Computed values

According to HSE, rhombohedral LiIrTe$_{2}$ [#166] has an elastic constant C13 of 23.95 GPa, an elastic constant C33 of 45.29 GPa, an elastic constant C44 of 10.30 GPa, a Poisson's ratio (Hill average) of 0.300, a longitudinal speed of sound in a polycrystal of 3.077 km/s and a transverse speed of sound in a polycrystal of 1.645 km/s.
At the GGA-PBEsol level, Ru3Ga [I4/mmm] shows an elastic constant C13 of 219.2 GPa, an elastic constant C33 of 380.8 GPa, an elastic constant C44 of 128.8 GPa, a Poisson's ratio (Hill average) of 0.344, a longitudinal speed of sound in a polycrystal of 5.928 km/s and a transverse speed of sound in a polycrystal of 2.894 km/s.
According to LDA, CdGaAsS [R3m] has an elastic constant C13 of 44.50 GPa, an elastic constant C33 of 136.2 GPa, an elastic constant C44 of 26.25 GPa, a Poisson's ratio (Hill average) of 0.311, a longitudinal speed of sound in a polycrystal of 4.665 km/s and a transverse speed of sound in a polycrystal of 2.441 km/s.
At the GGA-PBEsol level, rhombohedral NaIrS$_{2}$ [#166] shows an elastic constant C13 of 43.44 GPa, an elastic constant C33 of 74.45 GPa, an elastic constant C44 of 26.49 GPa, a Poisson's ratio (Hill average) of 0.281, a longitudinal speed of sound in a polycrystal of 4.367 km/s and a transverse speed of sound in a polycrystal of 2.409 km/s.
According to r²SCAN, tetragonal Pt$_{3}$Ni$_{2}$In [#123] has an elastic constant C13 of 191.6 GPa, an elastic constant C33 of 215.8 GPa, an elastic constant C44 of 78.25 GPa, a largest spin moment on one atom of 0.877 μB, a Poisson's ratio (Hill average) of 0.394 and a longitudinal speed of sound in a polycrystal of 4.115 km/s.
At the GGA-PBEsol level, GeSn2C3 [P3m1] shows an elastic constant C13 of 57.99 GPa, an elastic constant C33 of 340.5 GPa, an elastic constant C44 of 85.86 GPa, a Poisson's ratio (Hill average) of 0.222, a Vickers hardness (empirical estimate) of 15.11 GPa and a longitudinal speed of sound in a polycrystal of 6.531 km/s.
At the vdW-DF3-opt1 level, ZnIn2Se4 [P-42m] shows an elastic constant C13 of 32.46 GPa, an elastic constant C33 of 55.62 GPa, an elastic constant C44 of 29.60 GPa, a Poisson's ratio (Hill average) of 0.283, a longitudinal speed of sound in a polycrystal of 3.513 km/s and a transverse speed of sound in a polycrystal of 1.933 km/s.
At the GFN1-xTB (tight binding) level, rhombohedral B$_{3}$N$_{2}$P [#155] shows an elastic constant C13 of 10.68 GPa, an elastic constant C33 of 23.23 GPa, an elastic constant C44 of 1.55 GPa and a Poisson's ratio (Hill average) of 0.241.
At the GGA-PBEsol level, rhombohedral YZrN$_{2}$ [#166] shows an elastic constant C13 of 125.9 GPa, an elastic constant C33 of 414.1 GPa, an elastic constant C44 of 170.1 GPa, a Drude plasma energy (mean over directions) of 6.207 eV, a Drude plasma energy (in the basal plane) of 6.098 eV and a Drude plasma energy (along c) of 6.418 eV.
According to GGA-PBEsol, YRu [P63/mmc] has an elastic constant C13 of 73.33 GPa, an elastic constant C33 of 282.3 GPa, an elastic constant C44 of 31.60 GPa, a Drude plasma energy (mean over directions) of 5.322 eV, a Drude plasma energy (in the basal plane) of 2.667 eV and a Drude plasma energy (along c) of 8.411 eV.
At the rVV10 level, trigonal Zr$_{2}$SnSSe$_{5}$ [#156] shows an elastic constant C13 of 12.63 GPa, an elastic constant C33 of 39.96 GPa, an elastic constant C44 of 8.55 GPa and a Poisson's ratio (Hill average) of 0.262.
According to GGA-PBEsol, tetragonal SrHfPd$_{2}$ [#123] has an elastic constant C13 of 51.71 GPa, an elastic constant C33 of 135.5 GPa, an elastic constant C44 of 26.57 GPa, a Drude plasma energy (mean over directions) of 4.432 eV, a Drude plasma energy (in the basal plane) of 4.734 eV and a Drude plasma energy (along c) of 3.755 eV.
At the GGA-PBEsol level, tetragonal MgZr$_{2}$Sn [#123] shows an elastic constant C13 of 75.18 GPa, an elastic constant C33 of 132.7 GPa, an elastic constant C44 of 79.71 GPa, a Poisson's ratio (Hill average) of 0.283, a longitudinal speed of sound in a polycrystal of 4.953 km/s and a transverse speed of sound in a polycrystal of 2.726 km/s.
Measurements on SrCO3 (Pnma) find a longitudinal speed of sound of 5.3 km/s (isotropic average from Brillouin elastic constants) and a transverse speed of sound of 2.8 km/s (isotropic average from Brillouin elastic constants). At the BEEF-vdW level, SrCO3 [R3m] shows an elastic constant C13 of 24.33 GPa, an elastic constant C33 of 49.17 GPa, an elastic constant C44 of 19.34 GPa, a Poisson's ratio (Hill average) of 0.257, a longitudinal speed of sound in a polycrystal of 4.845 km/s and a transverse speed of sound in a polycrystal of 2.772 km/s.
According to GGA-PBEsol, tetragonal Al$_{3}$AsSb$_{2}$ [#119] has an elastic constant C13 of 44.23 GPa, an elastic constant C33 of 86.89 GPa, an elastic constant C44 of 40.24 GPa, a Poisson's ratio (Hill average) of 0.271, a Vickers hardness (empirical estimate) of 4.802 GPa and a longitudinal speed of sound in a polycrystal of 4.969 km/s.
According to GGA-PBEsol, Sc2In2YN5 [R3m] has an elastic constant C13 of 98.93 GPa, an elastic constant C33 of 349.7 GPa, an elastic constant C44 of 87.51 GPa, a Poisson's ratio (Hill average) of 0.261, a longitudinal speed of sound in a polycrystal of 7.172 km/s and a transverse speed of sound in a polycrystal of 4.076 km/s.
According to GGA-PBEsol, InGa2P2As [I-4m2] has an elastic constant C13 of 54.59 GPa, an elastic constant C33 of 113.0 GPa, an elastic constant C44 of 53.21 GPa, a Poisson's ratio (Hill average) of 0.262, a Vickers hardness (empirical estimate) of 6.258 GPa and a longitudinal speed of sound in a polycrystal of 5.184 km/s.
According to GGA-PBEsol, trigonal SrAg$_{2}$Se$_{2}$ [#164] has an elastic constant C13 of 39.30 GPa, an elastic constant C33 of 85.83 GPa, an elastic constant C44 of 10.29 GPa, a Poisson's ratio (Hill average) of 0.363, a longitudinal speed of sound in a polycrystal of 3.513 km/s and a transverse speed of sound in a polycrystal of 1.630 km/s.
At the GGA-PBEsol level, CsKS [P42/mmc] shows an elastic constant C13 of 10.36 GPa, an elastic constant C33 of 31.12 GPa, an elastic constant C44 of 2.83 GPa, a Poisson's ratio (Hill average) of 0.358, a longitudinal speed of sound in a polycrystal of 2.899 km/s and a transverse speed of sound in a polycrystal of 1.364 km/s.
According to GGA-PBEsol, tetragonal Zr$_{2}$CuAl [#139] has an elastic constant C13 of 109.2 GPa, an elastic constant C33 of 153.3 GPa, an elastic constant C44 of 79.90 GPa, a Drude plasma energy (mean over directions) of 4.587 eV, a Drude plasma energy (in the basal plane) of 4.909 eV and a Drude plasma energy (along c) of 3.865 eV.
According to GGA-PBEsol, hexagonal TiIrGe [#187] has an elastic constant C13 of 80.89 GPa, an elastic constant C33 of 363.9 GPa, an elastic constant C44 of 63.05 GPa, a Drude plasma energy (mean over directions) of 5.142 eV, a Drude plasma energy (in the basal plane) of 4.477 eV and a Drude plasma energy (along c) of 6.264 eV.
According to GGA-PBEsol, trigonal ScAgS$_{2}$ [#156] has an elastic constant C13 of 64.84 GPa, an elastic constant C33 of 126.1 GPa, an elastic constant C44 of 13.88 GPa, a Poisson's ratio (Hill average) of 0.376, a longitudinal speed of sound in a polycrystal of 4.924 km/s and a transverse speed of sound in a polycrystal of 2.197 km/s.
According to GGA-PBEsol, tetragonal Li$_{3}$AgBr$_{2}$ [#139] has an elastic constant C13 of 12.52 GPa, an elastic constant C33 of 45.75 GPa, an elastic constant C44 of 10.91 GPa, a Poisson's ratio (Hill average) of 0.264, a longitudinal speed of sound in a polycrystal of 3.371 km/s and a transverse speed of sound in a polycrystal of 1.910 km/s.
At the GGA-PBEsol level, rhombohedral ordered BeCd$_{0.5}$Zn$_{0.5}$Se$_{2}$ [#160] shows an elastic constant C13 of 40.01 GPa, an elastic constant C33 of 141.4 GPa, an elastic constant C44 of 27.00 GPa, a Poisson's ratio (Hill average) of 0.296, a longitudinal speed of sound in a polycrystal of 4.554 km/s and a transverse speed of sound in a polycrystal of 2.450 km/s.
According to rVV10, rhombohedral ordered MoS$_{0.5}$SeTe$_{0.5}$ [#160] has an elastic constant C13 of 17.59 GPa, an elastic constant C33 of 52.24 GPa, an elastic constant C44 of 15.79 GPa and a Poisson's ratio (Hill average) of 0.240.
According to GGA-PBEsol, rhombohedral Sc$_{4}$Ga$_{3}$N$_{7}$ [#160] has an elastic constant C13 of 99.67 GPa, an elastic constant C33 of 442.6 GPa, an elastic constant C44 of 107.3 GPa, a Poisson's ratio (Hill average) of 0.256, a longitudinal speed of sound in a polycrystal of 8.337 km/s and a transverse speed of sound in a polycrystal of 4.774 km/s.
According to GGA-PBEsol, rhombohedral Li$_{3}$TaS$_{3}$Te [#160] has an elastic constant C13 of 8.25 GPa, an elastic constant C33 of 14.32 GPa, an elastic constant C44 of 9.65 GPa, a Poisson's ratio (Hill average) of 0.266, a longitudinal speed of sound in a polycrystal of 2.473 km/s and a transverse speed of sound in a polycrystal of 1.395 km/s.
At the LDA level, trigonal CaAg$_{2}$S$_{2}$ [#164] shows an elastic constant C13 of 56.30 GPa, an elastic constant C33 of 114.3 GPa, an elastic constant C44 of 34.77 GPa, a Poisson's ratio (Hill average) of 0.322, a longitudinal speed of sound in a polycrystal of 4.698 km/s and a transverse speed of sound in a polycrystal of 2.410 km/s.
At the GGA-PBEsol level, Fr2SnCl4 [I4/mmm] shows an elastic constant C13 of 9.98 GPa, an elastic constant C33 of 35.83 GPa, an elastic constant C44 of 4.10 GPa, a Poisson's ratio (Hill average) of 0.335, a longitudinal speed of sound in a polycrystal of 2.534 km/s and a transverse speed of sound in a polycrystal of 1.263 km/s.
At the GGA-PBEsol level, tetragonal RhNi$_{2}$Ag$_{3}$ [#123] shows an elastic constant C13 of 143.4 GPa, an elastic constant C33 of 199.7 GPa, an elastic constant C44 of 83.16 GPa, a largest spin moment on one atom of 0.511 μB, a Poisson's ratio (Hill average) of 0.348 and a longitudinal speed of sound in a polycrystal of 4.770 km/s.
According to GGA-PBEsol, tetragonal Mg$_{2}$ScGe [#123] has an elastic constant C13 of 29.39 GPa, an elastic constant C33 of 113.9 GPa, an elastic constant C44 of 56.70 GPa, a Drude plasma energy (mean over directions) of 4.753 eV, a Drude plasma energy (in the basal plane) of 4.983 eV and a Drude plasma energy (along c) of 4.258 eV.
At the GGA-PBEsol level, MgZn4O5 [R3m] shows an elastic constant C13 of 94.96 GPa, an elastic constant C33 of 226.7 GPa, an elastic constant C44 of 34.79 GPa, a Poisson's ratio (Hill average) of 0.368, a longitudinal speed of sound in a polycrystal of 6.157 km/s and a transverse speed of sound in a polycrystal of 2.817 km/s.